First-principles data

[HSE06 hybrid DFT] CaBe3O4 in Ama2, no. 40: volume per atom = 9.6 Å^3/atom
[r2SCAN meta-GGA] Zn3In2O4 in P-3m1, no. 164: volume per atom = 14.3 Å^3/atom
[r2SCAN+rVV10] CoSiTe4 in C2/c, no. 15: volume per atom = 24.3 Å^3/atom
[r2SCAN meta-GGA] Al2B in P2_1/c, no. 14: volume per atom = 13.3 Å^3/atom
[r2SCAN meta-GGA] ordered CuTiTa0.8Nb0.2O5 in P2_1, no. 4: volume per atom = 13.7 Å^3/atom
[r2SCAN+rVV10] white tin (tin), no spin: volume per atom = 27.1 Å^3/atom [experimental value: Sn (I41/amd): volume = 27.06 Å³/atom (298 K, diffraction)]
[r2SCAN meta-GGA] BiGaO3 in Cm, no. 8: volume per atom = 13.0 Å^3/atom
[r2SCAN meta-GGA] TaSiO4 in P1, no. 1: volume per atom = 13.9 Å^3/atom
[r2SCAN+rVV10] PdZrF8 in P-1, no. 2: volume per atom = 13.0 Å^3/atom
[DFT (PBEsol)] YZn11 in Pm-3m, no. 221: volume per atom = 15.2 Å^3/atom
[r2SCAN+rVV10] Ag5PO4 in I-42m, no. 121: volume per atom = 14.0 Å^3/atom
[r2SCAN meta-GGA] ordered Na0.5Li1.5MoTcO6 in Pn-3, no. 201: volume per atom = 10.3 Å^3/atom
[r2SCAN meta-GGA] Co2O(SO4) in C2/m, no. 12: volume per atom = 11.1 Å^3/atom
[r2SCAN meta-GGA] Ti4GaB6 in P-6m2, no. 187: volume per atom = 10.0 Å^3/atom
[r2SCAN meta-GGA] Ac2Ge3O9 in I23, no. 197: volume per atom = 13.2 Å^3/atom
[r2SCAN meta-GGA] Na2Ba12Ni7O27 in P321, no. 150: volume per atom = 14.4 Å^3/atom
[r2SCAN+rVV10] FeScAlCrTe6 in P2_1/m, no. 11: volume per atom = 30.1 Å^3/atom
[r2SCAN+rVV10] ordered Hg0.5Cd0.5SiP2 in I-4, no. 82: volume per atom = 21.0 Å^3/atom
[r2SCAN meta-GGA] hexagonal lithium phosphide in P6_3/mmc, no. 194: volume per atom = 14.6 Å^3/atom [experimental value: volume = 14.63 Å³/atom (167 K, diffraction)]
[r2SCAN meta-GGA] CoPd6PtSi4 in P-62m, no. 189: volume per atom = 14.0 Å^3/atom
[r2SCAN+U] MnScTiO5 in Pnma, no. 62: volume per atom = 12.1 Å^3/atom
[r2SCAN meta-GGA] Ni4Pd13Sn3 in Imma, no. 74: volume per atom = 14.8 Å^3/atom
[r2SCAN meta-GGA] ZnSiO3 (zinc metasilicate) in R3c, no. 161: volume per atom = 8.4 Å^3/atom [experimental value: ZnSiO3 (C2/c): volume = 11.05 Å³/atom (diffraction)]
[r2SCAN meta-GGA] YZn2MoO6 in P-1: volume per atom = 12.2 Å^3/atom
[r2SCAN meta-GGA] Cu7Fe10TcO24 in C2/m, no. 12: volume per atom = 10.6 Å^3/atom
[r2SCAN+U] CuMgFeTiO5 in P2_1, no. 4: volume per atom = 11.3 Å^3/atom
[r2SCAN+rVV10] Zn2TiTe4 in Pnnm, no. 58: volume per atom = 27.7 Å^3/atom
[r2SCAN+rVV10] LaTiVO6 in P-1, no. 2: volume per atom = 12.7 Å^3/atom
[r2SCAN+rVV10] P2O5 in P21: volume per atom = 13.4 Å^3/atom [experimental value: P2O5 (Pnma): volume = 11.69 Å³/atom (diffraction)]
[r2SCAN meta-GGA] Sr2Mg3S5 in Pmn21: volume per atom = 24.6 Å^3/atom
[r2SCAN+rVV10] Pt3Se2 in Cmmm: volume per atom = 20.4 Å^3/atom
[r2SCAN+rVV10] FeCoRhSbAs4 in Cmc21: volume per atom = 17.0 Å^3/atom